Q: What does DFT-PBEsol give for Ti6HfAl [P-6m2, no. 187]?
A: The formation enthalpy is -0.1 eV/atom.

Task: estimate the DFT-HSE06 result for manganese metastannate [R-3, no. 148] (at the lattice parameters of MgSnO3).
Answer: lowest zone-center optical phonon frequency (negative if imaginary) 150.9 cm⁻¹

Task: estimate the PBEsol+DMFT result for W2IrRu [P4/mmm, no. 123].
Answer: computed VBM–CBM gap 0.0 eV

Task: estimate the DFT-r2SCAN result for LuInSb2O8 [Cm].
Answer: lowest zone-center optical phonon frequency (negative if imaginary) 79.33 cm⁻¹, ⟨ε∞⟩ 3.633 and direction-averaged n(0) 1.906

Task: estimate the DFT (LDA) result for MgCdPb4S2Se4 [Cm, no. 8] (remark: doubtful: it includes the strain energy of another functional's geometry).
Answer: ΔE_mix vs. Cmc21 MgPb2SSe2 and Cmc21 CdPb2SSe2 0.476 meV/atom

Q: What does DFT-r2SCAN give for dititanium oxide [Cmcm, no. 63]?
A: The DOS near EF (about ±0.2 eV) is 0.375 states/eV per atom, the Drude plasma energy ħω_p averaged over directions is 3.079 eV and the direction-averaged resistivity scaling figure of merit (ρ0λ) is 20.21 10⁻¹⁶ Ω m².

Q: What does HISS give for Ga4PAs2Sb [P-42m]?
A: The computed VBM–CBM gap is 1.2 eV.

Q: What does DFT-HSE06 give for shcherbinaite (vanadia) (+3% axial strain in the [010] direction) (remark: doubtful: it relaxed to a cell whose proportions differ from the given one's by over 8%; without LO-TO splitting)?
A: The highest optical phonon frequency at Γ is 1129 cm⁻¹.
As measured, unstrained V2O5 (Pmmn) has a highest zone-centre phonon of 992 cm⁻¹ (Raman spectroscopy).

Q: What does SG4 give for Ba3SrIn4N4 [I4mm, no. 107]?
A: The atomic volume is 22 Å³/atom.

Q: What does DFT-PBEsol give for CaGe2Ir2 [I4/mmm]?
A: The basal-plane resistivity due to electron-phonon scattering at 300 K is 24.47 μΩ cm, the phonon resistivity ρph parallel to c at T = 300 K is 29.25 μΩ cm, the EPC constant λ is 0.726 and the electron mean free path (EMFP) at 300 K is 4.170 nm.

Q: What does SG4 give for B19 NbPt (+1.6% [001] uniaxial strain, lateral dimensions fixed)?
A: The lowest zone-center optical phonon frequency (negative if imaginary) is 92.41 cm⁻¹.

Task: estimate the DFT-HSE06 result for HfTa2Nb2 [P-1].
Answer: DOS near EF (about ±0.4 eV) 1.028 states/eV per atom

Task: estimate the rSCAN result for Ni2AuAl [P4/mmm, no. 123].
Answer: computed VBM–CBM gap 0.0 eV

Q: What does DFT-r2SCAN give for Hf2Nb2Zn [I4/mmm, no. 139]?
A: The ρ(300 K) is 38 μΩ cm.

Task: estimate the DFT-HSE06 result for Ba3Sc2ZrO9 [P-3m1] (+3% biaxial strain in the (11-20) plane).
Answer: atomic volume 15 Å³/atom

Task: estimate the DFT (LDA) result for RuIn2 [Fddd, no. 70].
Answer: DOS near EF (about ±0.2 eV) 0.124 states/eV per atom

Task: estimate the PET-OMat-S (machine-learned potential) result for In2GaAl2Sb5 [R3m, no. 160] (under an applied pressure of 0.5 GPa).
Answer: lowest zone-center optical phonon frequency (negative if imaginary) 26.17 cm⁻¹

Q: What does MACE-MPA-0 (machine-learned potential) give for Ba2Sc2O5 [C2/m, no. 12]?
A: The GH is 40.21 GPa, the isotropic Young's modulus in the Voigt–Reuss–Hill (VRH) scheme is 102.4 GPa, the VRH Poisson's ratio is 0.273, the polycrystalline longitudinal sound velocity is 5.190 km s⁻¹, the transverse sound velocity vt of the polycrystalline aggregate is 2.901 km s⁻¹ and the Debye temperature ΘD from the average sound velocity is 372.7 K.

Task: estimate the MS-B86bl result for Ta2MoWC2 [P3m1, no. 156].
Answer: computed VBM–CBM gap 0.0 eV

Task: estimate the PET-OMat-S (machine-learned potential) result for ScAuO2 [P6_3/mmc, no. 194] (biaxial ε∥ = +1%, (0001) plane).
Answer: atomic volume 14 Å³/atom

Q: What does rVV10 give for TiHfS3Se [P3m1, no. 156]?
A: The GH is 24.67 GPa, the isotropic Young's modulus in the Voigt–Reuss–Hill (VRH) scheme is 61.11 GPa, the C11 is 127.5 GPa, the C12 is 27.36 GPa, the C13 is 11.77 GPa and the C33 is 43.82 GPa.

Task: estimate the N12 result for NaLuO2 [P6_3/mmc, no. 194] (under an applied pressure of 4 GPa).
Answer: computed VBM–CBM gap 4.2 eV

Q: What does DFT-HSE06 give for Hf4PtAg [P4/mmm, no. 123]?
A: The C33 is 161.6 GPa, the C44 is 72.66 GPa, the VRH Poisson's ratio is 0.301, the polycrystalline longitudinal sound velocity is 3.918 km s⁻¹, the transverse sound velocity vt of the polycrystalline aggregate is 2.092 km s⁻¹ and the Debye temperature ΘD from the average sound velocity is 255.7 K.

Task: estimate the rev-vdW-DF2 result for TaW2MoN4 [Pmm2, no. 25].
Answer: DOS near EF (about ±0.2 eV) 0.433 states/eV per atom

Q: What does DFT-r2SCAN give for Cs2MgH4 [I4/mmm, no. 139] (biaxial ε∥ = +2.4%, (100) plane)?
A: The lowest zone-center optical phonon frequency (negative if imaginary) is 59.06 cm⁻¹, the ⟨ε∞⟩ is 3.306 and the direction-averaged n(0) is 1.818.

Task: estimate the DFT-HSE06 result for ZnV2O6 [C2] (+5.4% shear strain between [010] and [001]).
Answer: computed Eg (direct) 4.140 eV
In the lab, unstrained ZnV2O6 (C2/m) shows a smallest direct gap of 2.6 eV (powder, diffuse reflectance).

Q: What does r²SCAN0 give for SrCa4CdSe6 [C2/m, no. 12]?
A: The computed Eg (direct) is 3.949 eV.

Task: estimate the PBEsol+SOC result for MnFe2Al3 [P4/mmm, no. 123].
Answer: DOS near EF (about ±0.4 eV) 0.988 states/eV per atom, highest spin moment of any atom 2.121 μ_B and maximum absolute local orbital moment 0.043 μ_B

Q: What does r²SCAN+D3(BJ)-ATM give for Hf3In [Fmmm] (remark: doubtful: the average over energy may be far from the value at the Fermi level itself, and can even change the other way)?
A: The DOS near EF (about ±0.4 eV) is 0.762 states/eV per atom.

Q: What does r²SCAN+SOC give for Rh3Sn [I4/mmm, no. 139] (biaxial ε∥ = -1%, (100) plane)?
A: The DOS near EF (about ±0.2 eV) is 1.264 states/eV per atom and the average electron speed at the Fermi level is 2.020 10⁵ m/s.

Q: What does r²SCAN+rVV10 give for Ti3MoNi2 [P4/mmm, no. 123]?
A: The atomic volume is 14 Å³/atom.

Q: What does DFT-HSE06 give for Sr2Ca2Ru4SiGe3 [I4mm, no. 107] (biaxial ε∥ = +0.8%, (001) plane)?
A: The DOS near EF (about ±0.4 eV) is 0.246 states/eV per atom, the E_strain is 1.733 meV/atom and the mean in-plane normal stress in the tension-positive convention is 1.501 GPa.